Calculated properties

r²SCAN gives DyMg2Rh3 (P4/mmm) a resistivity at 300 K of 5 μΩ cm.

GGA-PBEsol gives LaCa2Na5N2 (R-3m) a resistivity at 300 K of 10 μΩ cm.

r²SCAN gives HoScB4 (P6/mmm) a resistivity at 300 K of 12 μΩ cm.

r²SCAN predicts that Sb5Te4 (P-3m1) has a resistivity at 300 K of 106 μΩ cm.

r²SCAN predicts that NbTiB4 (P6/mmm) has a resistivity at 300 K of 6 μΩ cm.

r²SCAN gives InTiHf2B4 (P-6m2) a resistivity at 300 K of 20 μΩ cm.

r²SCAN predicts that Au4Cu9Ba (I4/mcm) has a resistivity at 300 K of 12 μΩ cm.

r²SCAN gives Hf4Si3AsTe4 (P-42m) (remark: relaxed again to a c axis 6% longer than its try's) a resistivity at 300 K of 18 μΩ cm.

GGA-PBEsol predicts that CoGe (P-62m) has a resistivity at 300 K of 6 μΩ cm. Experiment gives CoGe (P213) a resistivity of 120 μΩ cm (300 K).

r²SCAN gives Ni2Be3Si (R3m) a resistivity at 300 K of 25 μΩ cm.

GGA-PBEsol predicts that TaHfC2 (R-3m) has a resistivity at 300 K of 14 μΩ cm.

GGA-PBEsol predicts that RhSc6N4 (I4/mmm) has a resistivity at 300 K of 16 μΩ cm.

r²SCAN gives FeN4 (P-1) a resistivity at 300 K of 49 μΩ cm.

r²SCAN predicts that beta-AlNi has a resistivity at 300 K of 5 μΩ cm. As measured, AlNi (Pm-3m) has a resistivity of 9.8 μΩ cm (295 K).

r²SCAN predicts that Al2NiTb (Cmcm) has a resistivity at 300 K of 22 μΩ cm.

GGA-PBEsol predicts that Ti5LiC4O2 (P-3m1) has a resistivity at 300 K of 15 μΩ cm.

r²SCAN predicts that Li4B3C5 (Cmm2) has a resistivity at 300 K of 8 μΩ cm.

GGA-PBEsol predicts that Sc5As4Se (I4/m) has a resistivity at 300 K of 17 μΩ cm.

r²SCAN predicts that Li3B2C6 (P6/mmm) has a resistivity at 300 K of 8 μΩ cm.

r²SCAN gives Al5Cu3Y2 (P4mm) a resistivity at 300 K of 14 μΩ cm.

r²SCAN gives Ti8C4N3 (C2/m) a resistivity at 300 K of 25 μΩ cm.

r²SCAN gives ordered Cu2Te2.5Se0.5 (Pmmn) a resistivity at 300 K of 80 μΩ cm.

r²SCAN gives SnPd3Mg6 (P4/mmm) a resistivity at 300 K of 9 μΩ cm.

r²SCAN gives TaSc3N4 (Pm-3m) a resistivity at 300 K of 18 μΩ cm.

r²SCAN gives Be5Ni3Co (P3m1) a resistivity at 300 K of 8 μΩ cm.

GGA-PBEsol predicts that Co4Be17Al3 (P-43m) has a resistivity at 300 K of 20 μΩ cm.

r²SCAN gives BeZrSi (P6_3/mmc) a resistivity at 300 K of 15 μΩ cm.

r²SCAN gives Al4CuLu (I4/mmm) a resistivity at 300 K of 9 μΩ cm.

r²SCAN predicts that PdAs2 (Pnnm) has a resistivity at 300 K of 18 μΩ cm.

r²SCAN predicts that Sn4Au3PtY4 (P-43m) has a resistivity at 300 K of 27 μΩ cm.

r²SCAN gives Be7V3Si2 (R3m) a resistivity at 300 K of 34 μΩ cm.

GGA-PBEsol predicts that ThB4 (P4/mbm) has a resistivity at 300 K of 8 μΩ cm.